Computed values

* Be (#194): B3LYP aggregate shear modulus 163 GPa, polycrystalline Young's modulus E 340 GPa, isotropic Poisson's ratio 0.0443, C$_{11}$ 310 GPa, C$_{12}$ 23.7 GPa, C$_{13}$ 17.2 GPa; vs measured: shear modulus 138 GPa (polycrystal, structural-grade sheet), Young's modulus 287 GPa (298 K, I-70 grade), Poisson's ratio 0.08 (I-70A commercial grade), C11 298.7 GPa (hexagonal, single crystal, 150 K), C12 26.7 GPa (hcp, single crystal, 298 K), C13 14 GPa (single crystal, 300 K)